According to PBE0, trigonal CsLaTe<sub>2</sub>O<sub>8</sub> (P-3m1, no. 164) has a calculated smallest direct gap of 5.572 eV.
At the r2SCAN level, tetragonal YLuV<sub>2</sub>Se<sub>8</sub> (I-4, no. 82) (+0.75% biaxial strain in the (001) plane) shows a volume of 24.9 Å³/atom.
At the HSE06 level, orthorhombic Hf<sub>2</sub>Sn (Cmmm, no. 65) (+2% biaxial strain in the (100) plane) shows a lowest optical phonon at the zone centre (negative if imaginary) of 81.07 cm⁻¹.
According to WC, LaCaAuAg (F-43m) has a density of states within about 0.2 eV of the Fermi level of 0.760 states/eV per atom and a mean Fermi velocity of 4.413 10⁵ m/s.
According to rVV10, rhombohedral SnGeSb<sub>2</sub>Te<sub>5</sub> (R3m, no. 160) has a lattice constant a of 4.364 Å, a lattice constant c of 54.90 Å, a density of 5.903 g/cm³ and a mean distance to the nearest neighbour of 3.027 Å. Experimentally, SnGeSb2Te5 (trigonal, P-3m1) has a density of 6.46 g/cm³ (X-ray density).
According to PBEsol, cubic Zn<sub>6</sub>SnO<sub>8</sub> (Fm-3m, no. 225) (remark: doubtful) has a mean electronic relative permittivity of 4.970 and a long-wavelength refractive index (mean over directions) of 2.229.
According to MACE-MPA-0 (machine-learned potential), La2Au3Sb (Pmm2) has a volume of 25.8 Å³/atom.
According to MACE-MPA-0 (machine-learned potential), tetragonal W<sub>3</sub>Mo<sub>5</sub> (P4/mmm, no. 123) has a volume of 15.8 Å³/atom.
At the MACE-MPA-0 (machine-learned potential) level, cubic BaSrMg<sub>4</sub> (F-43m, no. 216) (remark: without LO-TO splitting) shows a top optical phonon of 204 cm-1.
At the PET-OMat-S (machine-learned potential) level, tetragonal Ba<sub>2</sub>SeTe (P4/mmm, no. 123) shows a volume of 41.1 Å³/atom.
At the rev-vdW-DF2 level, PbAs2S4 (R-3m) shows an energy of formation of -0.31 eV/atom.
According to HSE06, In4Al3Sb6As (R3m) has a calculated band gap of 0.20 eV.
According to r2SCAN, rhombohedral Be<sub>2</sub>Cd<sub>2</sub>S<sub>3</sub>Te (R3m, no. 160) has a mean electron mass of 0.23 m_e.
At the r2SCAN level, α-cristobalite GeO<sub>2</sub> (P4<sub>1</sub>2<sub>1</sub>2, no. 92) (remark: without LO-TO splitting) shows a top optical phonon of 948 cm-1. When GeO2 (rutile-type, P42/mnm) is measured, the highest zone-centre phonon is 873 cm⁻¹ (300 K, micro-Raman spectroscopy).
At the PBEsol level, tetragonal Na<sub>2</sub>CdI<sub>4</sub> (I-42m, no. 121) shows a hole mass (harmonic mean over directions) of 1.227 m_e, a shear modulus (Hill average) of 0.76 GPa, a Young's modulus (Hill average) of 2.11 GPa, an elastic constant C11 of 5.65 GPa and an elastic constant C12 of 3.10 GPa.
At the r2SCAN level, Ca2IrSi (Amm2) shows a density of states within about 0.2 eV of the Fermi level of 0.437 states/eV per atom, a mean Fermi velocity of 4.522 10⁵ m/s, a Drude plasma energy (mean over directions) of 3.777 eV and a resistivity times mean free path, ρλ (mean over directions) of 20.58 10⁻¹⁶ Ω m².
According to AM05, CuAl3 (C2/c) has a density of states within about 0.2 eV of the Fermi level of 0.349 states/eV per atom.
At the HSE12s level, rhombohedral Ta<sub>2</sub>V<sub>3</sub>Cr (R-3m, no. 166) shows a volume of 14.4 Å³/atom.
According to PBEsol, rhombohedral FeZn<sub>5</sub> (R32, no. 155) (remark: not the ground state; without LO-TO splitting) has a top optical phonon of 236 cm-1.
At the PET-MAD-S 1.6 (machine-learned potential) level, Pd3Cu (I4/mmm) (remark: without LO-TO splitting) shows a top optical phonon of 227 cm-1.
At the r2SCAN level, orthorhombic Ca<sub>2</sub>RhSi (Amm2, no. 38) shows a phonon-limited resistivity at 300 K of 28.0 μΩ cm.
At the TPSS level, monoclinic RbH<sub>2</sub>PO<sub>3</sub>S (Cm, no. 8) (remark: doubtful: it includes the strain energy of another functional's geometry) shows an energy of formation of -1.49 eV/atom.
At the r2SCAN level, cubic Fe<sub>7</sub>Pd (Im-3m, no. 229) shows a lattice constant a of 5.814 Å, a density of 8.406 g/cm³ and a mean distance to the nearest neighbour of 2.517 Å.
At the HISS level, CsMg4PAs2 (P4/mmm) (at 4.5 GPa) shows a calculated band gap of 1.84 eV.